Computed values

## PbSnO<sub>3</sub> (lead metastannate) in No. 148, pressure: 3 GPa
HSEsol results
calculated band gap: 3.8 eV
experiment: PbSnO3 (Fd-3m) at ambient pressure: band gap = 2.8 eV (powder, UV-vis diffuse reflectance)

## InCaGe in No. 12
HSE06 results
calculated band gap: 0.0 eV

## zinc-blende GaSb in F-43m, +6.75% shear strain between [110] and [001]
LDA (VWN) results
calculated band gap: 0.0 eV
experiment: unstrained GaSb (F-43m): band gap = 0.67 eV

## InPO<sub>4</sub> (indium phosphate) in No. 65
HSE06 results
calculated band gap: 3.1 eV
experiment: InPO4 (Cmcm): band gap = 3.8 eV